At the r2SCAN level, Ru3Ga2B2 [Cmmm] shows an E_form of -0.24 eV per atom. According to r2SCAN, B6NAs5 [Pmm2] has an E_form of -0.03 eV per atom. According to MACE-MPA-0 (machine-learned potential), WVTe4 [Cmm2] (remark: doubtful: it includes the strain energy of another functional's geometry) has an E_form of -0.18 eV per atom. At the HSE06 level, MgZr3O [Cmcm] shows an E_form of -1.09 eV per atom. According to rVV10, TaS2 [R-3m] has an E_form of -1.14 eV per atom. In experiments on TaS2 (hexagonal), the formation enthalpy is -354 kJ/mol (298 K). At the mBEEF level, B2 scandium monophosphide shows an E_form of -0.97 eV per atom. Measurements on ScP (Fm-3m) find a formation enthalpy of -343 kJ/mol (298 K, Knudsen effusion at 1767-2209 K). According to LDA, PbMg5S4Se2 [P3m1] (remark: doubtful: it includes the strain energy of another functional's geometry) has an E_form of -1.23 eV per atom. At the rSCAN level, CaIrIn2 [Cmcm] (remark: doubtful: it includes the strain energy of another functional's geometry) shows an E_form of -0.54 eV per atom. At the PET-OMAD-S (machine-learned potential) level, Sc4PTeSeS [P2/m] shows an E_form of -1.66 eV per atom. At the RPA@r2SCAN level, ordered YAs0.5P0.5 [P4/mmm] shows an E_form of -1.78 eV per atom. According to HSE06, Ba2InAl [R3m] (remark: doubtful: it includes the strain energy of another functional's geometry) has an E_form of -0.34 eV per atom. According to HSE06, CuInGaTe4 [P222] (remark: doubtful: it includes the strain energy of another functional's geometry) has an E_form of -0.30 eV per atom.